Experimentally, MgMoO4 (C2/m) has a band gap of 4.97 eV (single crystal, optical absorption edge). We ran DFT-HSE06 on β-MgMoO4 (space group C2/m) and found that its computed electronic band gap is 5.2 eV. When RhAsSe (space group Pbca, orthorhombic) is calculated with Meep, on r²SCAN+rVV10 with the gap of HSE06, the 365 nm extinction ratio as a wire-grid polarizer is 54.1 dB and the wire-grid polarizer transmittance at 365 nm is 57 %. When HfMoTe2S2 (space group P3m1, trigonal) is calculated with DFT-r2SCAN, the enthalpy of formation is -1.0 eV atom⁻¹. We ran r²SCANh on Mg3InSb5Se6S6 (space group Cm, monoclinic) and found that its enthalpy of formation is -0.7 eV atom⁻¹. When ReTeSe (space group F-43m) is calculated with r²SCAN+rVV10, the computed electronic band gap is 0.3 eV. When RaPrCuS3 (space group Pnma, orthorhombic) is calculated with r²SCAN+rVV10, the atomic volume is 24 Å³ per atom. When Li2Pd2Be7B (space group R3m, rhombohedral) is calculated with DFT-r2SCAN, the crystal density is 4.55 g/cm³, the formation energy with respect to competing phases is 25 meV atom⁻¹, the cohesive energy E_c is 3.97 eV atom⁻¹ and the DOS at the Fermi level is 0.15 per eV per atom. We ran DFT-HSE06 on Re2Fe3Si8 (space group I4_1/a, tetragonal) (temperature: 300) and found that its lattice thermal conductivity (LTC) along the highest-LTC direction, HSE06-BTE, 300 K is 10.28 W/(m·K), its average lattice thermal conductivity without isotope scattering at 300 K from the Boltzmann transport equation using HSE06 is 9.41 W/(m·K), its four-phonon scattering rate normalized to the total rate for heat-carrying phonons at 300 K (BTE at the HSE06 level) is 3.1 %, its phonon MFP at 50% of cumulative κ_L at 300 K from the HSE06 Boltzmann transport equation is 69.9 nm, its lattice thermal conductivity along the a axis at 300 K from the Boltzmann transport equation with HSE06 is 10.28 W/(m·K) and its BTE-calculated LTC along the b axis at 300 K using HSE06 is 10.28 W/(m·K). We ran DFT-r2SCAN on In3S4 (space group Fd-3m, cubic) and found that its modulus of rigidity (G) is 12 GPa and its E-modulus is 33 GPa. When Ba2Zn5Ga3 (space group Amm2, orthorhombic) (spin-orbit: if heavy) is calculated with r²SCAN with the coupling to phonons, the r2SCAN electronic specific heat coefficient γ, including any spin-orbit correction is 14.31 mJ/(mol K²). We ran strained cells' levels (r²SCAN, without spin-orbit coupling) on La3Au3BiSb3 (space group C2, monoclinic) and found that its valence-band deformation potential is 0.9 eV. We ran Boltzmann equation in r²SCAN on LaSbSiO6 (space group P312, trigonal) (temperature: 300) and found that its r2SCAN BTE lattice thermal conductivity at 300 K, averaged over x, y and z is 8.94 W/(m·K), its minimum over directions of the r2SCAN lattice thermal conductivity (LTC) at 300 K is 7.60 W/(m·K), its highest-to-lowest directional ratio of lattice thermal conductivity κ_l at 300 K obtained by solving the BTE with r2SCAN force constants is 1.27, its average relative linewidth ⟨Γ/ω⟩ at 300 K from the r2SCAN phonon Boltzmann equation is 1.14 % and its proportion of κ_L due to wave-like phonon tunnelling at 300 K (Boltzmann equation, r2SCAN) is 2.18 %. When BiInSnGeTe6 (space group R3, rhombohedral) is calculated with r²SCAN+rVV10, the K_0 is 25 GPa. When Cu12Si5O16 (space group I23, cubic) is calculated with r²SCAN with independent particles and HSE06's gap, where absorption reaches 1 per μm (remark: by direct transitions alone, 0.96 eV above the indirect gap), the photon energy at which the absorption coefficient reaches 1 μm⁻¹ is 4.11 eV. We ran DFT-r2SCAN on CoNi2Ga2Ge (space group Amm2, orthorhombic) and found that its modulus of rigidity (G) is 91 GPa and its E-modulus is 229 GPa. When Cs2TeSeS (space group Cc, monoclinic) is calculated with r²SCAN+rVV10, the mean refractive index change per unit pressure is 130.18 10⁻³ per GPa, the largest stress-optical coefficient is 164.8 per TPa, the highest AO figure of merit for longitudinal acoustic waves is 1453.46 10⁻¹⁵ s³/kg and the Brillouin figure (n⁷p²/ρv)_max is 9528 10⁻⁹ m² s/kg.